NaCoF6 in R-3, on the lattice of NaIrF6 by r2SCAN → total magnetic moment per atom 0.2 μ_B/atom
L10 NiFe in P4/mmm, -3% uniaxial strain along [100] by r2SCAN → total magnetic moment per atom 1.7 μ_B/atom [measured: unstrained NiFe (alloy, Fm-3m): saturation moment per atom = 1.64 μB (magnetic induction)]
Al3VO4Cl4 in Fmm2 by r2SCAN+D3(BJ) → total magnetic moment per atom 0.2 μ_B/atom
Mn3Pt in P63/mmc, on the lattice of Mn3Pb by LDA → total magnetic moment per atom 3.1 μ_B/atom